{"compound": "orthorhombic intermetallic ZrTiSn4", "space_group": "F222, #22", "method": "r2SCAN+rVV10", "V/N [Å^3/atom]": 21.6}
{"compound": "cubic radium nitrate", "space_group": "Pa-3, #205", "method": "r2SCAN+rVV10", "V/N [Å^3/atom]": 15.7}
{"compound": "LiTi2O4 spinel", "method": "r2SCAN", "V/N [Å^3/atom]": 10.5, "expt.": "volume = 10.55 Å³/atom (diffraction)"}
{"compound": "cubic intermetallic Au2HfAl", "space_group": "Fm-3m, #225", "method": "r2SCAN", "V/N [Å^3/atom]": 17.8}